Computed values

Formula	Space group	Case	experiment	Method	Remark	Result
GeC7	P-43m	substitutional silicon on the germanium site, 1 in every 8 substituted	-	DFT (LDA)	doubtful	energy of substitution -2.09 eV
ordered Ta0.25Nb0.75N(11-20) surface	P-6m2	5.9 Å thick film	-	SevenNet-0 (machine-learned potential)	-	surface energy γ 1.54 J m-2
PtNi5	C2/m	-	-	DFT (PBEsol)	-	calculated band gap 0.00 eV
α-quartz silica(0001) surface	-	9.2 Å thick film	bulk SiO2 (quartz, P3121): band gap = 9.0 eV (approximate)	HSEsol	-	calculated band gap 5.31 eV
pyrite-type palladium diselenide(001) surface	-	9.5 Å thick film	bulk PdSe2 (layered pentagonal, Pbca): band gap = 0.5 eV (optical transmission and reflection)	DFT (LDA)	-	calculated band gap 0.00 eV
GeSb2SeTe3	R3m	sheet, 2 layers	-	hybrid DFT (HSE06)	doubtful: the step to a band edge, which was taken from another method's bands, may not hold here	vacuum work function 6.15 eV
TiSiO4 (titanium orthosilicate)	Cmmm	substitutional tantalum on the titanium site, 1 in every 4 substituted	-	DFT (PBE)	-	calculated largest Eg near the Fermi energy 1.154 eV; calculated HOMO-LUMO energy gap ΔEHL 0.000 eV
MoSeTe	P63mc	-	-	DFT (LDA)	-	lowest zone-center optical phonon frequency (negative if imaginary) 27.04 1/cm
WMoCuAl5	P4/mmm	-	-	PET-MAD-S 1.6 (machine-learned potential)	-	G_VRH 101.2 GPa; Young's modulus (Voigt–Reuss–Hill average) 248.4 GPa; C11 253.4 GPa; C12 148.6 GPa; C13 72.03 GPa; C33 278.3 GPa
In2AlAs3	P3m1	neutral As vacancy (next to 4 In), 24-atom cell	-	DFT (PBE)	-	average outward movement of the atoms coordinating the defect site -0.238 Å; max. displacement of host atoms 0.662 Å
SiH	P-3m1	Sb substituting for Si, 1 in 18	-	r2SCAN+D3(BJ)	-	cell parameter a 3.916 Å; lattice constant c 4.942 Å; ⟨dNN⟩ at the dopant site 1.714 Å; volume change per atom 2.962 %
ZrIn2N3	Immm	-	-	DFT (PBE)	-	mean separation ⟨d⟩ between indium and its 6 closest neighbors 2.428 Å